Simulation summary

Within revTPSS, Bi at the Sn position (next to 6 S) in TiSn3S7Se (space group Cm) (on 1 of 6 sublattice sites) is found to have a theoretical maximum gap around the Fermi energy of 0.353 eV and a theoretical occupied-unoccupied gap of 0.000 eV.
Within PBE+D3, Cd2Zn3S4Se (space group R3m) is found to have a theoretical maximum gap around the Fermi energy of 1.118 eV and a theoretical occupied-unoccupied gap of 1.118 eV.
A neutral Ge-on-Hf antisite in hafnium germanate (space group I41/a) (cell size N_atoms = 24) was studied in HSE06@PBE, where its theoretical maximum gap around the Fermi energy equals 3.582 eV and its theoretical occupied-unoccupied gap equals 3.582 eV.
Within HSE06@PBE, a neutral vacant Ge site (site 1 of 2) in a sheet of GeAsSe (cell size N_atoms = 24) is found to have a theoretical maximum gap around the Fermi energy of 1.423 eV and a theoretical occupied-unoccupied gap of 1.423 eV.
Within r2SCAN+D4, F substituting for O (site 2 of 4) in CaZn3O4 (space group R3m) (25% F) is found to have a theoretical maximum gap around the Fermi energy of 0.827 eV and a theoretical occupied-unoccupied gap of 0.000 eV.
Within r²SCAN, B6P (space group R-3m) is found to have a theoretical maximum gap around the Fermi energy of 2.669 eV and a theoretical occupied-unoccupied gap of 2.669 eV. When it is measured, the band gap is 3.35 eV.
PbSnTe2 (space group R-3m) was studied in PW91, where its theoretical maximum gap around the Fermi energy equals 0.296 eV and its theoretical occupied-unoccupied gap equals 0.296 eV.
In substituting for Si in HfSiC2 (space group R3m) (14.3% In) was studied in PBE0 (remark: doubtful: the k-points may have missed a band edge, or a crossing of bands), where its theoretical maximum gap around the Fermi energy equals 2.054 eV.
A neutral N vacancy in AlBNP (space group P3m1) (36-atom cell) was studied in PBE+D3(BJ) (remark: doubtful), where its theoretical maximum gap around the Fermi energy equals 0.922 eV.
Within GGA-PBE, Ge3Si3N8 (space group P-6) is found to have a theoretical maximum gap around the Fermi energy of 3.168 eV and a theoretical occupied-unoccupied gap of 3.168 eV.
In2GaAlO6 (space group P-6m2) was studied in HSE06@PBE, where its theoretical maximum gap around the Fermi energy equals 3.480 eV and its theoretical occupied-unoccupied gap equals 3.480 eV.
A neutral Li interstitial in zinc-blende AlP (space group F-43m) (54-atom cell) was studied in mBJ, where its theoretical maximum gap around the Fermi energy equals 2.327 eV and its theoretical occupied-unoccupied gap equals 0.000 eV. Experimentally, undoped AlP (zincblende, F-43m) has a band gap of 2.43 eV (300 K, indirect).
Co at the Ni position in gaspéite (nickelous carbonate) (on 1 of 8 sublattice sites) was studied in GGA-PBEsol (remark: doubtful), where its theoretical maximum gap around the Fermi energy equals 0.563 eV.
Within PBE0@PBE, a neutral C-on-Si antisite in carborundum (space group R3m) (54-atom supercell at -1% (111) epitaxial strain) is found to have a theoretical maximum gap around the Fermi energy of 2.817 eV and a theoretical occupied-unoccupied gap of 2.817 eV. As measured, undoped SiC (hexagonal, c = 1.5117 nm, P63mc) has a band gap of 2.86 eV (300 K).
ScInAl2N4 (space group R3m) was studied in LDA, where its theoretical maximum gap around the Fermi energy equals 1.427 eV and its theoretical occupied-unoccupied gap equals 1.427 eV.
Within GGA-PBE, In3Al2P5 (space group Imm2) is found to have a theoretical maximum gap around the Fermi energy of 1.621 eV and a theoretical occupied-unoccupied gap of 1.621 eV. As measured, In3Al2P5 (alloy, P63mc) has a band gap of 2.23 eV (nanostructure, 300 K, photoluminescence).
A neutral vacant As site in InAlPAs (space group Cc) (cell size N_atoms = 32) was studied in AM05, where its theoretical maximum gap around the Fermi energy equals 0.518 eV and its theoretical occupied-unoccupied gap equals 0.000 eV.
Within HSE06@PBE, Mo substituting for Sb in KSbO3 (space group R-3) (1 in 8) is found to have a theoretical maximum gap around the Fermi energy of 2.653 eV, a theoretical occupied-unoccupied gap of 1.405 eV, a total spin magnetic moment of the cell of 1 Bohr magnetons and a largest local magnetic moment (spin contribution) of 0.669 Bohr magnetons.
beta-trisilicon tetranitride was studied in r²SCAN, where its theoretical maximum gap around the Fermi energy equals 4.995 eV and its theoretical occupied-unoccupied gap equals 4.995 eV. When Si3N4 (Fd-3m) is measured, the band gap is 4.85 eV (powder, soft X-ray emission and absorption).
A neutral vacant Se site (site 5 of 7) in Te5Se7 (space group P1) (cell size N_atoms = 36) was studied in GGA-PBE, where its theoretical maximum gap around the Fermi energy equals 0.257 eV and its theoretical occupied-unoccupied gap equals 0.000 eV.
A neutral vacant O site (site 7 of 8) in Ge2SnSiO8 (space group P1) (cell size N_atoms = 36) was studied in HSE06@PBE, where its theoretical maximum gap around the Fermi energy equals 4.410 eV and its theoretical occupied-unoccupied gap equals 4.410 eV.
W2S3Se (space group P-3m1) was studied in PBE+D3(BJ), where its theoretical maximum gap around the Fermi energy equals 0.687 eV and its theoretical occupied-unoccupied gap equals 0.687 eV.
Within GFN1-xTB (tight binding), GeSi11 (space group P3m1) is found to have a theoretical maximum gap around the Fermi energy of 0.399 eV and a theoretical occupied-unoccupied gap of 0.399 eV.
A neutral Ge vacancy in Si5C4Ge (space group I-4) (40-atom cell) was studied in r²SCAN, where its theoretical maximum gap around the Fermi energy equals 0.688 eV and its theoretical occupied-unoccupied gap equals 0.688 eV.
Te substituting for As in CuAu-ordered Ga2PAs (space group P-4m2) (1 in 8) was studied in vdW-DF-cx, where its theoretical maximum gap around the Fermi energy equals 1.012 eV and its theoretical occupied-unoccupied gap equals 0.000 eV. Experiment gives undoped Ga2PAs (alloy, F-43m) a band gap of 2.0 eV (300 K).
Rb2Ca2AsSb (space group P4mm) (at a (001) biaxial strain of +1.5%) was studied in PBE+D3, where its theoretical maximum gap around the Fermi energy equals 1.482 eV and its theoretical occupied-unoccupied gap equals 1.482 eV.
Sr3ZrTi2O9 (space group P-3m1) was studied in r²SCAN, where its theoretical maximum gap around the Fermi energy equals 2.712 eV and its theoretical occupied-unoccupied gap equals 2.712 eV.
A neutral vacant Ba site in Ba2ZrTiO6 (space group Fm-3m) (cell size N_atoms = 40) was studied in HSE (remark: doubtful: the moment doesn't fit the electron count, so bands are partly filled on this k-mesh), where its theoretical maximum gap around the Fermi energy equals 3.833 eV, its theoretical occupied-unoccupied gap equals 0.000 eV, its total spin magnetic moment of the cell equals 1 Bohr magnetons and its largest local magnetic moment (spin contribution) equals 0.055 Bohr magnetons. As measured, undoped Ba2ZrTiO6 (alloy, Pm-3m) has a band gap of 3.3 eV (diffuse reflectance).
A neutral O vacancy (site 3 of 5) in K2TaNbO6 (space group Amm2) (30-atom cell) was studied in GGA-PBEsol, where its theoretical maximum gap around the Fermi energy equals 1.989 eV and its theoretical occupied-unoccupied gap equals 0.000 eV. In experiments on undoped KTa0.5Nb0.5O3 (alloy), the band gap is 3.6 eV.
A two-dimensional crystal of InGaS2 was studied in r²SCAN, where its theoretical maximum gap around the Fermi energy equals 2.336 eV and its theoretical occupied-unoccupied gap equals 2.336 eV.
Within vdW-DF-C09, SiO2 (space group P1) is found to have a theoretical maximum gap around the Fermi energy of 6.097 eV and a theoretical occupied-unoccupied gap of 6.097 eV. Experimentally, SiO2 (quartz, P3121) has a band gap of 9.0 eV (approximate).
Within HSE06@PBE, a neutral vacant Te site in Li2ZrTeO6 (space group R3) (cell size N_atoms = 40) is found to have a theoretical maximum gap around the Fermi energy of 1.644 eV, a theoretical occupied-unoccupied gap of 1.566 eV, a total spin magnetic moment of the cell of 6 Bohr magnetons and a largest local magnetic moment (spin contribution) of 0.494 Bohr magnetons. Measurements on undoped Li2ZrTeO6 (R3) find a band gap of 4.06 eV.